M'-type TaYO4, substitutional calcium impurity at the tantalum site (CaTa), on 1 of 4 sublattice sites / WC / net spin moment of the cell 3 μB / largest spin moment on one atom 0.660 μB
Rb2NaIrBr6 (P-3m1) / DFT (PBEsol) (remark: without LO-TO splitting) / highest zone-center phonon 226 cm⁻¹
TaSn3SSe7 (Pm), sheet, 1 layer / r2SCAN+D3(BJ) / density of states within about 0.2 eV of the Fermi level 0.148 states/eV per atom
lonsdaleite Si, substitutional niobium (NbSi), on 1 of 36 sublattice sites / r2SCAN0 / calculated widest gap near the Fermi level 0.743 eV / calculated gap between filled and empty levels 0.000 eV / net spin moment of the cell 1 μB / largest spin moment on one atom 0.671 μB; vs expt.: undoped Si (4-layer polytype, P63/mmc): band gap = 1.2 eV (optical transmission)